Simulation summary

alpha-sodium metaaluminate in R-3m by LDA → m_e* 0.41 m_0
CaPd2P2 (calcium palladium phosphide) in I4/mmm, in the unit cell of CaPd2As2 by PBE → out-of-plane (c-axis) ρλ product 9.929 10⁻¹⁶ Ω m²
SiTeI2 in C2/m by LDA (remark: doubtful) → average DOS within approximately ±0.2 eV of the Fermi level 0.283 states/eV per atom
NbWSi2 (niobium tungsten silicide) in Pmmm, pressurized to 3 GPa by PBE → average DOS within approximately ±0.2 eV of the Fermi level 0.565 states/eV per atom, ⟨v_F⟩ 6.384 10⁵ m/s
lead metastannate in Amm2 by HSE06 → theoretical energy band gap 2.1 eV; vs experiment: PbSnO3 (Fd-3m): band gap 2.8 eV (powder, UV-vis diffuse reflectance)
SrTaRu2Si2 (strontium tantalum ruthenium silicide) in P4mm by r2SCAN → theoretical energy band gap 0.0 eV
W-Pb compound WPb2 in P6222, pressurized to 1.5 GPa by r2SCAN → average DOS within approximately ±0.2 eV of the Fermi level 0.554 states/eV per atom
ZrPbO2I2 in P4mm by PBE+D3(BJ) → enthalpy of formation -1.9 eV per atom